Simulation summary

- LaMnFeGe2 in I-4m2: DFT-PBE (remark: doubtful) DOS within ~0.2 eV of EF 0.499 states/eV per atom, spin polarization P close to the Fermi level 22.91 %
- Ga2Se2Te, 2D sheet, lattice fixed to that of Sb2Se2Te: DFT-PBE (remark: doubtful) DOS within ~0.2 eV of EF 0.497 states/eV per atom
- hexagonal CdGa2SnO6 in #187, at 9 GPa: DFT-PBE DOS within ~0.2 eV of EF 0.103 states/eV per atom
- stannite Cu2MnSnS4 in #121, ε_biax = -0.75% in the (100) plane: WC DOS within ~0.2 eV of EF 0.109 states/eV per atom, spin polarization P close to the Fermi level 16.20 %, max. atomic spin moment ms 4.233 Bohr magnetons; vs experiment: unstrained Cu2MnSnS4 (I-42m): ordered moment = 4.28 μB (single crystal, for Mn, 2 K, single-crystal neutron diffraction)
- cubic Au in #225: DFT-r2SCAN DOS within ~0.2 eV of EF 0.263 states/eV per atom, average Fermi velocity 14.49 10⁵ m/s
- orthorhombic Co3Pd in #47: PW91 DOS within ~0.2 eV of EF 0.989 states/eV per atom, average Fermi velocity 2.985 10⁵ m/s, spin polarization P close to the Fermi level -73.36 %, max. atomic spin moment ms 1.788 Bohr magnetons
- rhombohedral NiRu in #166, lattice fixed to that of NiFe: DFT-PBEsol DOS within ~0.2 eV of EF 1.150 states/eV per atom, average Fermi velocity 4.041 10⁵ m/s, max. atomic spin moment ms 0.000 Bohr magnetons
- trigonal AgPd2AuGe2 in #156: DFT (LDA) DOS within ~0.2 eV of EF 0.430 states/eV per atom
- Pt3SSe5 in P3m1, -1.5% biaxial strain in the (0001) plane: r2SCAN+rVV10 DOS within ~0.2 eV of EF 0.162 states/eV per atom
- TaS2, sheet: DFT-PBE DOS within ~0.2 eV of EF 0.522 states/eV per atom
- orthorhombic GeSiSb2Cl2 in #25, lattice fixed to that of GeSiAs2Cl2: PBE+D3(BJ) (remark: doubtful) DOS within ~0.2 eV of EF 0.467 states/eV per atom
- rhombohedral Sr2N in #166, lattice fixed to that of Ca2N: optB88-vdW DOS within ~0.2 eV of EF 0.383 states/eV per atom, average Fermi velocity 3.959 10⁵ m/s